Crystal & Symmetry & System & Functional & Volume [Å³ per atom] & expt. \\
\hline
FeCeGe$_{3}$ & I4mm & +2% uniaxial strain along [001] & DFT (LDA) & 17.4 & - \\
In2GaAlSb4 & I-4 & - & PET-OMat-S+D3(BJ) (machine-learned potential) & 31.8 & - \\
Hf$_{4}$O & Pm$\bar{3}$m & - & DFT (LDA) & 17.1 & - \\
Ga$_{3}$InP$_{2}$Sb$_{2}$ & P3m1 & +3% biaxial strain in the (0001) plane & DFT (r2SCAN) & 27.1 & - \\
AuPd$_{2}$RhMg$_{4}$ & R$\bar{3}$m & +2% uniaxial strain along [0001] & HISS+SOC & 16.0 & - \\
NiTa & P4/nmm & +0.75% biaxial strain in the (001) plane & mBEEF & 14.0 & - \\
CuAuPt$_{2}$ & P4mm & - & EAM (force field) & 14.6 & - \\
Ge$_{4}$SF$_{6}$ & R3 & at 1.5 GPa & SevenNet-l3i5+D3(BJ) (machine-learned potential) & 16.7 & - \\
Pb$_{2}$HfSiO$_{8}$ & I$\bar{4}$m2 & - & DFT (LDA) & 12.5 & - \\
ordered CoGa$_{0.5}$Al$_{0.5}$ & P4/mmm & - & r2SCAN+rVV10 & 11.3 & - \\
ordered Hf$_{0.5}$Zr$_{0.5}$Ag$_{5}$ & I4/mmm & - & DFT (r2SCAN) & 18.1 & - \\
SnGeHfO6 & P312 & - & DFT (PBEsol) & 11.2 & - \\
damiaoite (In$_{2}$Pt) & - & -1.2% biaxial strain in the (111) plane & DFT (r2SCAN) & 21.7 & unstrained In2Pt (Fm-3m): volume 21.37 Å³/atom (diffraction) \\
chalcopyrite zinc silicon diarsenide & - & - & DFT (r2SCAN) & 21.5 & - \\
Cu3In4 & R-3m & - & DFT (PBEsol) & 18.2 & - \\
Bi$_{2}$O$_{2}$Te (bismuth oxytelluride) & I4/mmm & - & DFT (r2SCAN) & 20.3 & - \\
wurtzite cadmium(II) telluride & P6$_{3}$mc & - & DFT (r2SCAN) & 35.3 & CdTe (F-43m): volume 34.01 Å³/atom (diffraction) \\
HfBa$_{2}$Se$_{4}$ & I4/mmm & - & hybrid DFT (HSE06) & 31.0 & - \\
SnHfO$_{4}$ & Cmmm & - & DFT (PBEsol) & 12.3 & - \\
Y2BC3 & Imm2 & - & DFT (r2SCAN) & 10.3 & - \\
InCoRuSc & F$\bar{4}$3m & - & GAM & 16.3 & - \\
Cd$_{5}$Mg$_{2}$STe$_{6}$ & R3m & +2.4% biaxial strain in the (0001) plane & DFT (PBEsol) & 33.3 & - \\
ilmenite-type ZnGeO3 & R-3 & - & rigid-ion Morse (force field) & 9.7 & - \\
GaPt$_{7}$ & Fm$\bar{3}$m & - & PET-OMat-S (machine-learned potential) & 15.5 & - \\
GaNb & Cmcm & -0.5% biaxial strain in the (010) plane & TM & 16.2 & - \\
La2OTe2 & Ibam & - & TM & 27.8 & - \\
NiHfP & P$\bar{6}$m2 & - & hybrid DFT (HSE06) & 14.3 & - \\
Ce$_2$BiO$_2$ & I4/mmm & - & WC & 20.3 & volume 22.35 Å³/atom (diffraction) \\
PdKO$_{6}$Br & P312 & - & DFT (LDA) & 13.9 & - \\
Pt$_{2}$HfSi$_{2}$ & I4/mmm & - & DFT (r2SCAN) & 15.9 & - \\
PdFe$_{7}$ & Im$\bar{3}$m & - & DFT (LDA) & 11.2 & - \\
NaGeO$_{6}$I & P312 & -1% biaxial strain in the (0001) plane & DFT (PBEsol) & 12.6 & - \\